First-principles data

SevenNet-0 (machine-learned potential) run on BaHfAs2O8 (space group C2/m), at 4 GPa finished: volume = 15.1 Å³ per atom
r²SCAN run on D019 Fe3Sn (space group P63/mmc), ε_biax = -1.2% in the (0001) plane finished: volume = 13.9 Å³ per atom [experiment: unstrained Fe3Sn (P63/mmc): volume = 13.98 Å³/atom (diffraction)]
optPBE-vdW run on ZnHgO2 (space group C2/c), -1.5% biaxial strain in the (001) plane finished: volume = 13.9 Å³ per atom
SG4 run on ZnRh2In (space group Fm-3m) finished: volume = 14.7 Å³ per atom
PBEsol run on MoMn2Al (space group Fm-3m) finished: volume = 12.3 Å³ per atom
PBEsol run on W3MoAl2C2 (space group P3m1) finished: volume = 13.0 Å³ per atom
PET-OMat-S (machine-learned potential) run on SrAl2C2 (space group P-3m1), ε_biax = -0.5% in the (0001) plane finished: volume = 14.2 Å³ per atom
HSE06 run on V5Pd (space group Cmmm), -1.5% uniaxial strain along [001] finished: volume = 13.2 Å³ per atom
TPSS run on Pd2In (space group Fd-3m) finished: volume = 17.6 Å³ per atom
HISS run on anti-CdCl2-type diyttrium carbide finished: volume = 23.1 Å³ per atom [experiment: volume = 22.71 Å³/atom (diffraction)]
PET-OMAD-S (machine-learned potential) run on Cs2AgAs (space group Cmcm) finished: volume = 35.0 Å³ per atom
EAM (force field) run on Co2NiPt2Cu (space group I4/mmm) finished: volume = 12.1 Å³ per atom